First-principles data

formula & symmetry & experiment & method & remark & result \\
\hline
AuI$_{3}$Rb & C2/m, monoclinic & a = 13.447, b = 7.873, c = 8.767 Å (single crystal, 200 K, single-crystal X-ray diffraction, on the paper's own axes) & revPBE+D3 & - & lattice constant a 13.640 Å; lattice constant b 7.977 Å; lattice constant c 8.437 Å; cell angle β 120.59 degrees \\
CoLi$_{3}$MnNiO$_{6}$ & C2, monoclinic & - & vdW-DF2 & - & lattice constant a 5.099 Å; lattice constant b 8.829 Å; lattice constant c 5.105 Å; cell angle β 109.56 degrees \\
chalcopyrite CdGeAs2 & I-42d & a = 5.943 Å & rVV10 & - & lattice constant a 6.093 Å; lattice constant c 11.543 Å \\
rocksalt neodymium nitride & - & a = 5.15 Å (NaCl type) & r²SCAN+D3 & - & lattice constant a 5.139 Å \\
TlAgSe2 & P-31m & a = 9.7, c = 8.25 Å (298 K) & vdW-DF-cx & - & lattice constant a 10.119 Å; lattice constant c 7.473 Å \\
antifluorite Na2Se & Fm-3m & a = 6.823 Å (antifluorite) & BLYP & - & lattice constant a 6.914 Å \\
Ca$_{3}$O$_{9}$Si$_{2}$Zr & P2$_{1}$/c, monoclinic & - & HSE06+D3 & - & lattice constant a 7.316 Å; lattice constant b 10.091 Å; lattice constant c 10.339 Å; cell angle β 91.09 degrees \\
cubic CsPbCl3 & Pm-3m & a = 5.605 Å (perovskite, high-temperature form, above 47 C) & AM05 & - & lattice constant a 5.679 Å \\
PrPt & Pnma, orthorhombic & - & BEEF-vdW & - & lattice constant a 7.423 Å; lattice constant b 4.697 Å; lattice constant c 5.814 Å \\
L12 CrPt$_{3}$ & - & a = 3.874 Å (quoted Cr-Cr distance along the cube edge) & r²SCAN & - & lattice constant a 3.900 Å \\
wittichenite BiCu$_{3}$S$_{3}$ & - & a = 6.716, b = 7.723, c = 10.395 Å (diffraction, on the paper's own axes) & BLYP & - & lattice constant a 7.010 Å; lattice constant b 8.607 Å; lattice constant c 10.475 Å \\
Bi$_{7}$F$_{11}$O$_{5}$ & C2, monoclinic & a = 13.524, b = 5.529, c = 9.189 Å (293 K, powder X-ray diffraction, on the paper's own axes) & HSE06 & it relaxed far from the starting structure & lattice constant a 13.592 Å; lattice constant b 5.619 Å; lattice constant c 9.204 Å; cell angle β 96.01 degrees \\
RhSi & P21/c & a = 4.589, b = 4.573, c = 5.524 Å (powder, on the paper's own axes) & r²SCAN & - & lattice constant a 4.562 Å; lattice constant b 4.565 Å; lattice constant c 5.588 Å; cell angle β 114.83 degrees \\
BiCdClO$_{2}$ & P2$_{1}$/m, monoclinic & a = 7.588, b = 4.14, c = 6.059 Å (293 K, powder X-ray diffraction, on the paper's own axes) & HSE06+D3 & - & lattice constant a 6.001 Å; lattice constant b 4.109 Å; lattice constant c 7.538 Å; cell angle β 101.33 degrees \\
B33 NiZr & Cmcm, orthorhombic & a = 3.268, b = 9.937, c = 4.101 Å (diffraction, on the paper's own axes) & rev-vdW-DF2 & - & lattice constant a 3.290 Å; lattice constant b 9.928 Å; lattice constant c 4.039 Å \\
Be & P63/mmc & a = 2.27, c = 3.59 Å (hexagonal) & r²SCAN & - & lattice constant a 2.261 Å; lattice constant c 3.571 Å \\